Computed values

Crystal & Symmetry & Case & lab value & Theory & Remark & Result \\
\hline
MgTe & Cmc2$_{1}$ & biaxially strained by +1.5% in the (10$\bar{1}$0) plane & unstrained MgTe (phase not stated): band gap 3.5 eV (approximate value) & DFT (PBEsol) & - & calculated largest gap near E$_{F}$ 2.114 eV; calculated E$_{LUMO}$ − E$_{HOMO}$ 2.114 eV \\
GeSi$_{3}$ & P3m1 & neutral Li at an interstitial site (Li$_{i}$), calculated in a cell of 36 atoms & - & r2SCAN meta-GGA & - & calculated largest gap near E$_{F}$ 0.525 eV; calculated E$_{LUMO}$ − E$_{HOMO}$ 0.000 eV \\
SnSi7C8 & Cm & neutral Si vacancy (site 5 of 7), 32-atom cell & - & TPSS & - & calculated largest gap near E$_{F}$ 0.943 eV; calculated E$_{LUMO}$ − E$_{HOMO}$ 0.199 eV \\
Pb$_{4}$S$_{2}$SeTe & P2/m & neutral Te-on-Se antisite (Te$_{Se}$), calculated in a cell of 32 atoms & - & HSE06@PBE & - & calculated largest gap near E$_{F}$ 0.687 eV; calculated E$_{LUMO}$ − E$_{HOMO}$ 0.687 eV \\
MoS$_{8}$W$_{3}$ & Pmm2 & P substituting for S (P$_{S}$) (site 1 of 4), 1/16 substitution & Mo0.25W0.75S2 (alloy, P63/mmc): band gap 2.27 eV (1 layer, 300 K, scanning tunnelling spectroscopy) & optB88-vdW & - & calculated largest gap near E$_{F}$ 0.468 eV; calculated E$_{LUMO}$ − E$_{HOMO}$ 0.000 eV \\
N$_{4}$Si$_{3}$ & I4$_{1}$/amd & Al substituting for Si (Al$_{Si}$) (6-fold site), 1/12 substitution & undoped N4Si3 (amorphous): band gap 5.0 eV (stoichiometric) & HSEsol & - & calculated largest gap near E$_{F}$ 3.773 eV; calculated E$_{LUMO}$ − E$_{HOMO}$ 0.000 eV; largest on-site spin moment 0.159 μ_B \\
AlGa$_{3}$P$_{2}$Sb$_{2}$ & Cm & - & - & r2SCAN meta-GGA & - & calculated largest gap near E$_{F}$ 0.415 eV; calculated E$_{LUMO}$ − E$_{HOMO}$ 0.415 eV \\
pyrargyrite (Ag$_{3}$S$_{3}$Sb) & - & As substituting for Sb (As$_{Sb}$), 1/6 substitution & undoped Ag3S3Sb (pyrargyrite, R3c): band gap 1.8 eV & r²SCAN+D3(BJ)-ATM & - & calculated largest gap near E$_{F}$ 1.174 eV; calculated E$_{LUMO}$ − E$_{HOMO}$ 1.174 eV \\
In2Ga3PAs4 & Cm & - & - & HSE06 hybrid DFT & - & calculated largest gap near E$_{F}$ 0.808 eV; calculated E$_{LUMO}$ − E$_{HOMO}$ 0.808 eV \\
CaMgS$_{2}$ & R$\bar{3}$m & Ga substituting for Mg (Ga$_{Mg}$), 1/7 substitution & - & DFT (PBEsol) & - & calculated largest gap near E$_{F}$ 1.458 eV; calculated E$_{LUMO}$ − E$_{HOMO}$ 0.136 eV \\
rokühnite (Cl$_{2}$FeH$_{4}$O$_{2}$) & - & - & - & HSE06 hybrid DFT & doubtful & calculated largest gap near E$_{F}$ 3.461 eV \\
MoO$_{6}$W & P4/n & - & - & HSE06@PBE & - & calculated largest gap near E$_{F}$ 2.454 eV; calculated E$_{LUMO}$ − E$_{HOMO}$ 2.454 eV \\